crystal; symmetry; system; theory; remark; ionisation energy [eV]; measured
BiAsSeTe2; -; two-dimensional crystal; GGA-PBEsol; doubtful; 5.5; -
2H-SnS2; P-3m1, #164; two-dimensional crystal, 3-layer; r2SCAN+D3(BJ); -; 7.0; SnS2 (P-3m1): ionisation energy 6.54 eV
wurtzite InP; -; (10-10) surface, 7.3 Å thick layer; GGA-PBEsol; -; 5.2; InP (F-43m): ionisation energy 5.85 eV
zinc telluride (ZnTe); -; (110) surface, 4.3 Å thick layer; HSE06; -; 5.8; ionisation energy 5.76 eV ((110) face)
Ga2Ge2O7; C2/c, #15; (001) surface, 9.3 Å thick layer; GGA-PBE; -; 7.4; -
γ-GaSe; -; two-dimensional crystal, 3-layer; r2SCAN+D3(BJ); -; 5.6; GaSe (phase not stated): ionisation energy 5.4 eV
indium aluminum arsenide (In2AlAs3); Imm2, #44; (010) surface, 18.9 Å thick layer; WC; -; 4.9; -
thortveitite-type Mg2As2O7; -; (110) surface, 5.2 Å thick layer; r²SCAN; -; 8.0; -
indium gallium antimonide (InGaSb2); P3m1, #156; (11-20) surface, 4.5 Å thick layer; HSE06; -; 5.5; -
antifluorite Li2S; -; (110) surface, 10.1 Å thick layer; GGA-PBE; -; 5.4; -
InGaPAs; R3m; (11-20) surface, 8.3 Å film; r²SCAN; -; 5.4; -
gallium aluminum antimonide (GaAlSb2); R3m, #160; (11-20) surface, 8.7 Å thick layer; LAK; -; 4.9; -
thortveitite-type In2Ge2O7; -; (110) surface, 5.3 Å thick layer; GGA-PBE; -; 7.4; -
Ge2S3Se; -; tellurium atom occupying a sulfur lattice site (site 2 of 3) in a sheet, 1-in-18 replacement; LDA; doubtful; 5.9; -
gallium sulfide (GaS); R-3m, #166; two-dimensional crystal, 3-layer; r2SCAN+D3(BJ); -; 6.0; GaS (P63/mmc): ionisation energy 6.5 eV
scandium aluminum nitride (ScAlN2); R-3m, #166; (10-10) surface, 4.4 Å thick layer; GGA-PBEsol; -; 3.5; -
SnSi3; Pmn21; (100) surface, 10.1 Å film, hydrogen-capped; HSE06@PBE; -; 4.9; -
In2Al2N3As; Cm; (010) surface, 3.5 Å film; LDA; -; 5.5; -
Sn5S3Se7; Cm, #8; two-dimensional crystal, 1 ML; HSE06@PBE; doubtful; 6.5; -
BiSb3S3Te3; -; neutral sulfur on the tellurium site (site 1 of 3) in a sheet, calculated in a cell of 20 atoms; GGA-PBEsol; doubtful; 5.6; -
indium aluminum antimonide (InAl2Sb3); P3m1, #156; (11-20) surface, 9.0 Å thick layer; GGA-PBE; -; 4.8; -
Sn2PtSSe5; Cm, #8; two-dimensional crystal, 2-layer; r²SCAN; doubtful; 6.2; -
CaCdF4; C2/m; (100) surface, 12.5 Å film; GGA-PBEsol; -; 8.1; -
zinc-blende GaAs; F-43m; (110) surface, 22.0 Å film; HSE06@PBE; -; 5.2; ionisation energy 5.4 eV (single crystal, (110) face, cleaved surface, photoelectric yield spectra)
wurtzite SiGe; P63mc, #186; (11-20) surface, hydrogen-terminated film, 5.9 Å thick; GGA-PBEsol; -; 5.1; -
2H-WTe2; P63/mmc; sheet, 1 layer; rSCAN; -; 4.9; -
chalcopyrite CuInSe2; I-42d; (110) surface, 6.1 Å film; PBE+D3(BJ); -; 5.1; CuInSe2 (I-42d): ionisation energy 5.65 eV (single crystal, (011) face, photoelectron spectroscopy)
t-ZrO2; -; (100) surface, 10.9 Å thick layer; GGA-PBEsol; doubtful: the cells may differ in a second way, such as a distortion that only some of them made, so their differences needn't come from the stated change; 6.0; -
sodium niobium oxide (NaNbO3); R3c, #161; (11-20) surface, 11.0 Å thick layer; PBE0@PBE; -; 8.0; -
Al3NPSb; Cm, #8; (010) surface, 5.4 Å thick layer; r²SCAN; -; 5.2; -
Sb2SeTe2; -; neutral Sb vacancy (next to 6 Te) in a sheet, 35-atom cell; HSE06; doubtful; 5.9; -
MgCdI3Cl; -; two-dimensional crystal; HSE06@PBE; -; 6.7; -